chalcopyrite AgGaSe2 in I-42d by HSE06 => calculated direct band gap 1.39 eV, crystal density 5.54 g/cm³, signed distance to the hull of all other phases (positive above) -64 meV atom⁻¹ [expt.: band gap = 1.83 eV (chalcopyrite, 300 K), density = 5.71 g/cm³ (single crystal)]
hexagonal Mg2V3O8 in No. 186 by HSE06 => calculated direct band gap 2.41 eV, crystal density 4.01 g/cm³, signed distance to the hull of all other phases (positive above) 79 meV atom⁻¹
MgZn2Se3 in Cc by HSE06 => calculated direct band gap 2.79 eV, calculated band gap in the presence of spin-orbit coupling 2.66 eV
Sc2GeTe4 in C2/m by PBEsol => calculated direct band gap 0.58 eV
orthorhombic MgCd2Se2S in No. 36 by r2SCAN => calculated direct band gap 1.97 eV
fluorite CdF2 in No. 225, no spin by r²SCAN+rVV10 => calculated direct band gap 4.26 eV [expt.: CdF2 (Fm-3m): smallest direct gap = 8.4 eV]
tetragonal InSn2I5 in No. 140 by HSE06 => calculated direct band gap 1.99 eV
DyClF2 in Cmcm by HSE06 (remark: 4f levels left out) => calculated direct band gap 6.77 eV
triclinic ordered CaZr0.5Ti0.5GeO5 in No. 2 by HSE06 => calculated direct band gap 5.08 eV
CaO by HSE06 => calculated direct band gap 5.73 eV [expt.: smallest direct gap = 6.88 eV (NaCl structure, 2 K, at X)]
tetragonal Sr5Mn5O13 in No. 83 by HSE06 => calculated direct band gap 2.01 eV
monoclinic GdInBr6 in No. 5 by HSE06 => calculated direct band gap 3.70 eV